Computed values

| crystal | space group | case | functional | remark | result | expt. |
|---|---|---|---|---|---|---|
| BaSrHf2O6 | P4/mmm | P4/mmm order with 33% unlike pairs | PET-OMat-S+D3(BJ) (machine-learned potential) | - | volume 14.3 Å³ per atom | - |
| B2 AuZn | Pm-3m | - | PBE+D4 | - | volume 15.6 Å³ per atom | volume = 16.23 Å³/atom (diffraction) |
| Zr2TiSe6 | - | sheet | PBE | - | computed band gap 0.16 eV | - |
| Al2Ta5TiC4 | P3m1, No. 156 | - | r2SCAN | doubtful: it includes the strain energy of another functional's geometry | formation energy -0.72 eV per atom | - |